Calculated properties

| Crystal | Symmetry | Case | Functional | Remark | Result | measured |
|---|---|---|---|---|---|---|
| monoclinic Zr4Si3Ge | P2/m | lattice fixed to that of Ti4Si3Ge | GGA-PBE | - | density of states N(E) averaged over approximately E_F ± 0.2 eV 0.351 states/eV per atom | - |
| cubic perovskite TiBaO3 | - | - | MACE-MPA-0 (machine-learned potential) | - | longitudinal sound velocity v_l (polycrystalline) 7.267 km/s; S-wave velocity of the polycrystalline material 4.212 km/s; θ_D from the mean sound velocity 590.3 K | TiBaO3 (P4mm): longitudinal speed of sound 5.3 km/s (piezoelectric transducer material), transverse speed of sound 3160 m/s, or 3.16 km/s (298 K, poled ceramic, constant D) |
| rhombohedral LaGaBi2O6 (lanthanum gallium bismuth oxide) | R3 | - | GGA-PBE | - | cell volume per atom 15.3 Å^3/atom | - |
| TaSe2 | - | sheet | GGA-PBE | - | lowest zone-center optical phonon frequency (negative if imaginary) 131.0 cm-1 | - |
| cubic Ce | Im-3m | - | GGA-PBEsol | - | cell volume per atom 24.5 Å^3/atom | Ce (Fm-3m): volume 34.37 Å³/atom (diffraction) |
| orthorhombic ZnSiO3 | Ibam | +2.4% axial strain along [001] at fixed cross-section | GGA-PBE | - | directionally averaged hole effective mass (harmonic mean) 1.671 m_0; uniaxial stress (+ tensile, − compressive) 6.720 GPa | - |
| CuO | Fm-3m | - | GGA-PBEsol | - | unit-cell edge length a 4.175 Å; density 7.259 g/cc; avg. NN distance r_NN 2.088 Å; shortest center-to-vertex distance in the O coordination polyhedron 2.088 Å; distance from O to its farthest first-shell neighbor 2.088 Å | CuO (monoclinic, C2/c): density 6.4 g/cm³ (298 K) |
| tetragonal AlIn2As2Sb | I-4m2 | - | HSE | - | theoretical min. direct gap 0.570 eV | - |
| InAl5Te3Se3 | - | two-dimensional crystal, biaxially strained in plane by +2% | LDA | - | CBM effective mass 0.25 m_0 | - |
| tetragonal intermetallic MoPt | P4/mmm | - | EAM (force field) | without LO-TO splitting | highest Γ-point phonon frequency 175 cm-1 | - |
| MoReS4 | P-6m2 | at 1 GPa | PBE+D3(BJ) | - | cell volume per atom 16.6 Å^3/atom | - |
| orthorhombic LiSbCr4O8 | Imm2 | - | GGA-PBE | - | net spin moment 0.00 μB per atom | - |
| hexagonal intermetallic Cr3Co3Ir2 | P-6m2 | biaxial ε_∥ = +0.8%, (0001) plane | r²SCAN | - | cell volume per atom 11.7 Å^3/atom | - |
| rhombohedral Sn2CGe | R3m | biaxial ε_∥ = -0.5%, (10-10) plane | GGA-PBE | - | unit-cell parameter c 20.03 Å; density 5.870 g/cc; avg. NN distance r_NN 2.346 Å; shortest center-to-vertex distance in the Ge coordination polyhedron 2.573 Å; distance from Ge to its farthest first-shell neighbor 2.675 Å; strain perpendicular to the (10-10) plane 0.399 % | - |
| orthorhombic SiTeO4 | Cmmm | under 10 GPa pressure | HSE06@PBE | - | theoretical min. direct gap 1.637 eV | - |
| monoclinic Ni3PdGe4 (nickel palladium germanide) | Pm | - | LAK | - | density of states N(E) averaged over approximately E_F ± 0.2 eV 0.291 states/eV per atom | - |